Calculated properties

DFT (r2SCAN) predicts that ruthenium copper platinum oxide (Ru2CuPtO8) (Immm) (remark: without LO-TO splitting) has a maximum zone-center phonon frequency (no LO-TO splitting) of 732 cm-1.
DFT-PBEsol predicts that potassium lanthanum indium bromide (KLaIn2Br6) (R3) (on the lattice of KYIn2Br6) (remark: without LO-TO splitting) has a maximum zone-center phonon frequency (no LO-TO splitting) of 160 cm-1.
rigid-ion Morse (force field) predicts that davemaoite (calcium metasilicate) (Pm-3m) (-1% uniaxial strain along [001]) (remark: without LO-TO splitting) has a maximum zone-center phonon frequency (no LO-TO splitting) of 831 cm-1.
DFT (r2SCAN) gives BN (F-43m) (+2.4% uniaxial strain along [001]) (remark: without LO-TO splitting) a maximum zone-center phonon frequency (no LO-TO splitting) of 1026 cm-1. Experimentally, unstrained BN (zinc blende (cubic), F-43m) has a highest zone-centre phonon of 1056 cm⁻¹ (Raman scattering).
rVV10 predicts that L12 Ni3Ge (Pm-3m) (-4.5% biaxial strain in the (111) plane) (remark: without LO-TO splitting) has a maximum zone-center phonon frequency (no LO-TO splitting) of 346 cm-1.
DFT-PBEsol gives the Zr-W-Ti compound Zr2WTi3 (R-3m) (remark: without LO-TO splitting) a maximum zone-center phonon frequency (no LO-TO splitting) of 286 cm-1.
DFT (r2SCAN) gives C49 titanium disilicide (+3% uniaxial strain along [001]) (remark: without LO-TO splitting) a maximum zone-center phonon frequency (no LO-TO splitting) of 451 cm-1.
DFT (r2SCAN) gives Cu6SnWSe4S4 (Imm2) (remark: without LO-TO splitting) a maximum zone-center phonon frequency (no LO-TO splitting) of 426 cm-1.
DFT-PBEsol predicts that Cs2Na2Cd2Te3Se (C2) (remark: without LO-TO splitting) has a maximum zone-center phonon frequency (no LO-TO splitting) of 226 cm-1.
DFT-PBEsol predicts that MgZn3SeTe2S (Pm) (remark: without LO-TO splitting) has a maximum zone-center phonon frequency (no LO-TO splitting) of 363 cm-1.
DFT-PBEsol gives Ba3MgAg2 (P4/mmm) (remark: without LO-TO splitting) a maximum zone-center phonon frequency (no LO-TO splitting) of 149 cm-1.
DFT (r2SCAN) gives Cs3AgO2 (Ibam) (remark: without LO-TO splitting) a maximum zone-center phonon frequency (no LO-TO splitting) of 440 cm-1.
r2SCAN+D3(BJ)-ATM predicts that calcium aluminum selenide (CaAl2Se4) (I422) (remark: without LO-TO splitting) has a maximum zone-center phonon frequency (no LO-TO splitting) of 430 cm-1.
DFT-PBEsol predicts that AlSiO3 (P-31m) (remark: without LO-TO splitting) has a maximum zone-center phonon frequency (no LO-TO splitting) of 906 cm-1.
DFT (r2SCAN) gives potassium indium scandium sulfide (K2InScS4) (P-3m1) (remark: without LO-TO splitting) a maximum zone-center phonon frequency (no LO-TO splitting) of 354 cm-1.
DFT-PBEsol gives Sr4NBiO (I4mm) (remark: without LO-TO splitting) a maximum zone-center phonon frequency (no LO-TO splitting) of 376 cm-1.
DFT-PBEsol predicts that ScAl2CNO (R-3m) (remark: without LO-TO splitting) has a maximum zone-center phonon frequency (no LO-TO splitting) of 745 cm-1.
DFT-PBEsol gives titanium nickel silicide (TiNi2Si2) (I4/mmm) (remark: without LO-TO splitting) a maximum zone-center phonon frequency (no LO-TO splitting) of 558 cm-1.
DFT-PBEsol gives magnesium cadmium telluride (Mg3CdTe4) (P-43m) (-0.5% uniaxial strain along [111]) (remark: without LO-TO splitting) a maximum zone-center phonon frequency (no LO-TO splitting) of 268 cm-1.
DFT-PBEsol gives Mg3ZnSi2O8 (Cm) (+1% uniaxial strain along [001]) (remark: without LO-TO splitting) a maximum zone-center phonon frequency (no LO-TO splitting) of 843 cm-1.
MACE-MPA-0 (machine-learned potential) gives the La-Ag-Al compound LaAg2Al2 (I4/mmm) (+3% uniaxial strain along [110], other dimensions held) (remark: without LO-TO splitting) a maximum zone-center phonon frequency (no LO-TO splitting) of 282 cm-1.
DFT (r2SCAN) predicts that tantalum diboride (P6_3/mmc) (remark: without LO-TO splitting) has a maximum zone-center phonon frequency (no LO-TO splitting) of 885 cm-1.
r2SCAN+rVV10 gives tungsten hafnium selenide (WHf3Se8) (P-6m2) (remark: without LO-TO splitting) a maximum zone-center phonon frequency (no LO-TO splitting) of 269 cm-1.
optB88-vdW gives Ta2PtPd (Cmmm) (remark: without LO-TO splitting) a maximum zone-center phonon frequency (no LO-TO splitting) of 199 cm-1.
hybrid DFT (HSE06) predicts that CuSn4 (Ccce) (+2% uniaxial strain along [010]) (remark: without LO-TO splitting) has a maximum zone-center phonon frequency (no LO-TO splitting) of 148 cm-1.
DFT (r2SCAN) predicts that V (P6/mmm) (remark: without LO-TO splitting) has a maximum zone-center phonon frequency (no LO-TO splitting) of 272 cm-1.
PET-MAD-S 1.6+D3(BJ) (machine-learned potential) gives Cs2K2OAt2 (I4/mmm) (on the lattice of Cs2Rb2OAt2) (remark: without LO-TO splitting) a maximum zone-center phonon frequency (no LO-TO splitting) of 251 cm-1.
DFT (r2SCAN) gives ScPdGa (P-6m2) (remark: without LO-TO splitting) a maximum zone-center phonon frequency (no LO-TO splitting) of 230 cm-1.
DFT-PBEsol predicts that the Hf-Zr-V compound HfZrV10 (C2/m) (+0.8% biaxial strain in the (001) plane) (remark: without LO-TO splitting) has a maximum zone-center phonon frequency (no LO-TO splitting) of 267 cm-1.
DFT (r2SCAN) gives Ag2ZnGeSeTe3 (Cm) (on the lattice of Ag2CdGeSeTe3) (remark: without LO-TO splitting) a maximum zone-center phonon frequency (no LO-TO splitting) of 220 cm-1.
PET-OMAD-S (machine-learned potential) predicts that orthorhombic lead dichloride (at 4 GPa) (remark: without LO-TO splitting) has a maximum zone-center phonon frequency (no LO-TO splitting) of 236 cm-1.
DFT (r2SCAN) gives strontium platinum oxide (Sr2PtO4) (Imma) (remark: without LO-TO splitting) a maximum zone-center phonon frequency (no LO-TO splitting) of 614 cm-1.